{"compound": "wurtz-stannite AgCd2GaS4", "method": "hybrid DFT (HSE06)", "theoretical minimum direct band gap [eV]": 2.23, "theoretical band gap in the presence of spin-orbit coupling [eV]": 2.22, "experimental value": "band gap = 2.28 eV (single crystal, 297 K, optical absorption edge), optical gap = 2.15 eV (orthorhombic, 300 K)"}
{"compound": "tetragonal CsAg2Te2", "space_group": "P4/mmm", "system": "ISPIN = 1", "method": "DFT (r2SCAN)", "enthalpy of formation [eV per atom]": -0.50}
{"compound": "AgHgF3", "space_group": "R3c", "method": "DFT (r2SCAN)", "magnetic moment [μB per atom]": 0.00}
{"compound": "tetragonal ordered CaSnSe0.5S1.5", "space_group": "I4/mmm", "method": "r2SCAN+rVV10", "enthalpy of formation [eV per atom]": -1.43}